First-principles data

Within PBEsol, a (1 0 0)-oriented ZnCuMg4 surface (#97) (thickness t = 16.4 Å) is found to have a calculated E_gap of 0.00 eV.

As measured, undoped CsCdBr3 (P63/mmc) has an optical gap of 4.1 eV (experimental value quoted from earlier work). Mercury replacing cadmium (Hg_Cd) in CsNiCl3-type caesium cadmium bromide (1 of 12 replaced) was studied in EV93, where its calculated maximum gap around the Fermi energy equals 2.888 eV and its calculated electronic gap between occupied and empty levels equals 2.888 eV.